Calculated properties

PaP2 (P4/nmm)
functional: r2SCAN
bulk modulus K: 129 GPa

NiHf11O24 (No. 3)
functional: r2SCAN
bulk modulus K: 180 GPa

GdBi17As6Te18 (No. 1)
functional: r²SCAN+rVV10
bulk modulus K: 29 GPa

LiIrCuZn3 (No. 156)
functional: r2SCAN
bulk modulus K: 127 GPa

PtAlF7 (No. 14)
functional: r²SCAN+rVV10
bulk modulus K: 40 GPa

CsNO3 (No. 59)
functional: r²SCAN+rVV10
bulk modulus K: 25 GPa
expt.: CsNO3 (P31): bulk modulus = 19.2 GPa

LiPO3NH3 (No. 146)
functional: r2SCAN
bulk modulus K: 30 GPa

CaYNiGa3 (No. 8)
functional: r2SCAN
bulk modulus K: 74 GPa

BaCu11 (No. 141)
functional: r2SCAN
bulk modulus K: 101 GPa

MnNi3Al4 (No. 65)
functional: r2SCAN
bulk modulus K: 141 GPa

CaSiF6 (P-1)
functional: r2SCAN
bulk modulus K: 59 GPa

Lu3ScO6 (R-3)
functional: r2SCAN
bulk modulus K: 168 GPa

CuS2 (Pa-3)
functional: r2SCAN
bulk modulus K: 87 GPa
expt.: bulk modulus = 98.8 GPa (powder, X-ray diffraction to 7 GPa)

Sr8O7(O2) (No. 51)
functional: r2SCAN
bulk modulus K: 79 GPa

BaSrAlSbO6 (No. 216)
functional: r2SCAN
bulk modulus K: 171 GPa

Al2Si7C7N2 (No. 156)
functional: r²SCAN+rVV10
bulk modulus K: 224 GPa

Rb5Ga12Ge14As8 (No. 216)
functional: r²SCAN+rVV10
bulk modulus K: 55 GPa

BaCo2(AsO4)2 (No. 148)
functional: r²SCAN+U
bulk modulus K: 67 GPa

MnFeTi2O6 (No. 1)
functional: r²SCAN+U
bulk modulus K: 180 GPa

CaCu3Ti4O12 (Im-3)
functional: r²SCAN+U
bulk modulus K: 227 GPa
expt.: bulk modulus = 212 GPa (powder, energy-dispersive X-ray diffraction to 46 GPa at room temperature)

La13Nd6O28 (No. 160)
functional: r2SCAN
bulk modulus K: 123 GPa

ScSnS2Br (No. 62)
functional: r²SCAN+rVV10
bulk modulus K: 29 GPa

TaWB2 (No. 38)
functional: r2SCAN
bulk modulus K: 330 GPa
expt.: Ta0.5W0.5B (alloy, Cmcm): bulk modulus = 337 GPa (radial X-ray diffraction in a diamond-anvil cell)

Ag2Cd2InV3O12 (Cc)
functional: r2SCAN
bulk modulus K: 97 GPa